Computed values

| crystal | space group | system | method | result | lab value |
|---|---|---|---|---|---|
| Cu2ZnSiSSe3 | P1 | neutral Cu vacancy, 40-atom cell, from the pure elements | GGA-PBEsol | E_form 0.30 eV | - |
| BaSr2FeO5 | - | (010) surface slab, thickness: approx. 12 Å, indexing: ordered cell | r2SCAN meta-GGA | maximum local spin moment 3.679 Bohr magnetons | - |
| (10-10) BaSr2Ag6 surface | #191 | film thickness 21.4 Å | r2SCAN meta-GGA | vacuum work function 3.25 eV | - |
| Nb2Ru3Al | #123 | - | PET-OMat-S (machine-learned potential) | formation energy per atom -0.43 eV per atom | - |
| In2PAs | Cm | (010) surface, 6.3 Å film | GGA-PBEsol | calculated electronic band gap 0.45 eV | - |
| Sr2OsH6 | #225 | Sr-site Na (NaSr), 1 in every 8 substituted | r2SCAN meta-GGA | a-axis length 7.608 angstrom; mean dopant–neighbour distance over the 12 closest atoms 2.726 angstrom; relative change in volume per atom -0.338 % | - |
| Sr3LaPt8 | #8 | neutral vacancy on the Sr sublattice (VSr) (next to 3 La, 12 Pt and 1 Sr), calculated in a cell of 36 atoms | HSE06 hybrid DFT | electronic density of states near the Fermi level (within about 0.4 eV) 0.488 states/eV per atom | - |
| CsNiC2N2Cl | #139 | Ni-site Au (AuNi) (next to 4 C), 1 in every 4 substituted | r2SCAN meta-GGA | a-axis length 7.161 angstrom; unit-cell edge length c 11.35 angstrom; mean dopant–neighbour distance over the 4 closest atoms 2.059 angstrom; relative change in volume per atom 4.749 % | - |
| (0001) Fe7Co2 surface | #164 | film thickness 21.8 Å | PET-OMat-S (machine-learned potential) | specific surface energy 2.84 J m-2 | - |
| ZrCuSn | #186 | neutral vacancy on the Cu sublattice (VCu), calculated in a cell of 36 atoms | DFT-LDA | electronic density of states near the Fermi level (within about 0.4 eV) 0.423 states/eV per atom | - |
| ordered Si0.5Ge0.5C | #8 | - | r2SCAN meta-GGA | formation energy per atom -0.02 eV per atom | - |
| theta-TaN | - | - | HSE06 hybrid DFT | B0 373 GPa | bulk modulus 351 GPa (powder, in situ high-pressure X-ray diffraction) |
| Rb2NaMnO4 | #11 | O-site S (SO) (site 1 of 3), 1 in every 16 substituted | GGA-PBEsol | energy of substitution 1.94 eV | - |
| MnC2O6 | #148 | two-dimensional crystal, 2-layer stack | r2SCAN+rVV10 | hole eff. mass (directional harmonic avg.) 1.373 m0; maximum local spin moment 2.694 Bohr magnetons | - |
| TaAu5 | C2/m | (100) surface, 17.9 Å film | GGA-PBEsol | vacuum work function 4.66 eV | - |
| HgZnSTe | #24 | neutral vacancy on the Zn sublattice (VZn), relative to the pure elements, supercell of 32 atoms | GGA-PBEsol | E_form 2.13 eV | - |